DFT results

r2SCAN+rVV10 predicts that ErOCl [R-3m] (remark: 4f levels left out) has a theoretical least direct gap of 5.39 eV.

DFT-HSE06 gives scandium oxyiodide (ScOI) [P21/c] a theoretical least direct gap of 3.22 eV.

DFT-r2SCAN predicts that Na2CdSnS4 [Pc] has a theoretical least direct gap of 2.54 eV.

DFT-HSE06 predicts that WO3 [Pm-3m] has a theoretical least direct gap of 2.81 eV. In the lab, WO3 (P21/c) shows a smallest direct gap of 3.5 eV (direct optical gap, photoelectrochemical).

DFT-HSE06 gives Pt4Sn3As2Se3 [R3] a theoretical least direct gap of 1.16 eV.

DFT-HSE06 predicts that CuZnSeBr [Pmmn] has a theoretical least direct gap of 1.29 eV.

DFT-HSE06 predicts that ZrSeS [P3m1] has a theoretical least direct gap of 2.05 eV.

DFT-HSE06 predicts that O3-NaScO2 [R-3m] has a theoretical least direct gap of 6.55 eV.

DFT-HSE06 gives Tl2CdAs2Te5 [R3m] a theoretical least direct gap of 0.88 eV.

DFT-r2SCAN gives KNaAl2O(BO3)2 [C2] a theoretical least direct gap of 5.21 eV.

DFT-HSE06 gives NiSi3P4 [P-43m] a theoretical least direct gap of 1.25 eV.

DFT-HSE06 gives rubidium tin trichloride (RbSnCl3) [P21/m] a theoretical least direct gap of 3.85 eV.

DFT-r2SCAN gives LuAlSnO5 [Pbam] a theoretical least direct gap of 4.42 eV.

DFT-HSE06 gives InSnSeBr [P4/nmm] a theoretical least direct gap of 1.14 eV.

HSE06+D3 predicts that BaCdBO3 [R-3m] has a theoretical least direct gap of 3.60 eV, a density of 4.87 g/cm³ and an energy above competing phases of 99 meV/atom.

DFT-HSE06 gives cesium arsenate (Cs3AsO4) [Pnma] a theoretical least direct gap of 5.28 eV.

DFT-HSE06 gives K2VO2F3 [Pnma] a theoretical least direct gap of 4.79 eV.

DFT-HSE06 gives NaBaOI [P4/nmm] a theoretical least direct gap of 1.30 eV.

r2SCAN+rVV10 gives Na2SnAs2 [Pna21] a theoretical least direct gap of 1.06 eV.

DFT-HSE06 predicts that MgAl2S4 [Pnma] has a theoretical least direct gap of 4.06 eV. As measured, it has an optical gap of 4.33 eV (at 13 K, by optical absorption, on a single crystal).

DFT-HSE06 gives copper(I) vanadate (Cu3VO4) [Cm] a theoretical least direct gap of 2.15 eV. Experimentally, Cu3VO4 (I-42m) has an optical gap of 1.17 eV (roughly, at an unstated temperature, by diffuse reflectance, on a powder).

DFT-HSE06 predicts that HgICl [Pmmn] has a theoretical least direct gap of 1.95 eV.

DFT-HSE06 predicts that Mg2AsI [R-3m] has a theoretical least direct gap of 2.92 eV.

DFT-HSE06 predicts that GeBrCl [Pnma] has a theoretical least direct gap of 2.37 eV.

DFT-HSE06 gives WMo2Se6 [P-6m2] a theoretical least direct gap of 1.69 eV.

DFT-HSE06 gives HgCdO2 [C2/m] a theoretical least direct gap of 2.00 eV.

DFT-HSE06 predicts that Ba4PtS3 [Pm-3m] has a theoretical least direct gap of 2.39 eV.

DFT-HSE06 predicts that NaSrP [Pnma] has a theoretical least direct gap of 2.11 eV.

DFT-HSE06 gives RbTlI3Br [I4mm] a theoretical least direct gap of 2.61 eV.

DFT-HSE06 gives LiGeCl3 [P63] a theoretical least direct gap of 4.83 eV.

DFT-HSE06 predicts that CuInGeSe4 [I-4] has a theoretical least direct gap of 1.62 eV.

DFT-HSE06 predicts that Ba2YNbO6 [Fm-3m] has a theoretical least direct gap of 4.55 eV, a density of 6.11 g/cm³ and an energy above competing phases of -46 meV/atom. In the lab, it shows a band gap of 3.8 eV (powder, diffuse reflectance) and a density of 6.11 g/cm³.